DFT results

zinc metasilicate (#12), uniaxial [010] strain of -1.5% by PET-OMat-S (machine-learned potential) => volume 9.7 Å3/atom [experiment: unstrained ZnSiO3 (C2/c): volume 11.05 Å³/atom (diffraction)]
MnFe4Pt2Pd3 (#6) by PET-OMat-S (machine-learned potential) => frequency of the lowest Γ-point optical mode (negative values denote imaginary frequencies) 72.69 cm-1
sodium bismuth sulfide (#141), uniaxial [100] strain of +2.4% by LDA => volume 22.6 Å3/atom
H2CdSiO4 (#6) by PBE => direction-averaged hole mass m_h (harmonic mean) 1.266 mₑ
LiMnNbO4 (#95) by LDA (remark: not the ground state; doubtful: it includes the strain energy of another functional's geometry) => formation energy -2.44 eV per atom
TaWS2Se2 (P3m1), at 6 GPa by PBE+D3(BJ) => D(E) averaged from about 0.2 eV below to about 0.2 eV above E_F 0.434 states/eV per atom
Hf2MoSi6 (#139) by SCAN => D(E) averaged from about 0.2 eV below to about 0.2 eV above E_F 0.325 states/eV per atom
Ta2W2GeSi7 (#44) by PET-OMat-S (machine-learned potential) => incompressibility 187 GPa
Al3AsSb2 (#156) by r2SCAN (remark: doubtful: it includes the strain energy of another functional's geometry) => formation energy -0.34 eV per atom
Ge7SeTe6 (#146), (0001) biaxial strain, ε = -2.4% by PBEsol (remark: doubtful: the gap is so narrow that the bands may be crossed or inverted) => theoretical direct gap E_g,dir 0.310 eV
Li4RuIrO6 (#5) by PBE => formation energy -1.46 eV per atom
Tl2SnSe3 (#2) by PBE => theoretical direct gap E_g,dir 0.736 eV [experiment: Tl2SnSe3 (Pnma): band gap 1.3 eV]
Hf2ZrNbO8 (#21) by MACE-MPA-0 (machine-learned potential) => frequency of the lowest Γ-point optical mode (negative values denote imaginary frequencies) 83.15 cm-1
Li3Nb2Ir3B (R3m) by PET-OMat-S (machine-learned potential) => frequency of the lowest Γ-point optical mode (negative values denote imaginary frequencies) 36.10 cm-1
tin(IV) sulfide (#122) by HSE06 => theoretical band gap 2.90 eV [experiment: SnS2 (P-3m1): band gap 2.1 eV (n-type)]
CdZnSe2 (P-4m2), +2% biaxial strain in the (001) plane by HSE06@PBE => theoretical direct gap E_g,dir 1.649 eV [experiment: unstrained CdZnSe2 (alloy, F-43m): band gap 2.1 eV (experimental value quoted from Adachi's 2009 compilation)]
tantalum arsenide (#109), (001) biaxial strain, ε = +1.6% by PET-OMat-S (machine-learned potential) => E_strained − E_unstrained 8.959 meV/atom, half-trace of the in-plane stress tensor (compression negative) 4.966 GPa
MgZn2O3 (#44), (001) biaxial strain, ε = +3% by PBE => a-axis length 3.376 Å, unit cell dimension b 10.09 Å, c lattice constant 4.384 Å, density 4.515 g/cc, mean NN distance 2.001 Å, shortest center-to-vertex distance in the Mg coordination polyhedron 1.993 Å
YAlInN3 (#156) by MACE-MPA-0 (machine-learned potential) => incompressibility 166 GPa
ZrTeO4 (#65) by PBE => frequency of the lowest Γ-point optical mode (negative values denote imaginary frequencies) -214.4 cm-1
molybdenum(IV) sulfide (#160), same cell size and shape as MoSe2 by GLLB-SC => electron effective mass m* 0.55 mₑ [experiment: MoS2 (P63/mmc): electron mass 0.85 m_e (approximate, electron-doped surface layer, density of order 1e13 cm-2, ARPES)]
Ta2NbVO10 (#6) by PBEsol => theoretical direct gap E_g,dir 1.535 eV
Ir2CoAl3 (#12), uniaxial [010] strain of -2.4% by PBE => theoretical band gap 0.00 eV
TiCrC2 (#166), uniaxial [0001] strain of -1.2% by PBE => volume 9.2 Å3/atom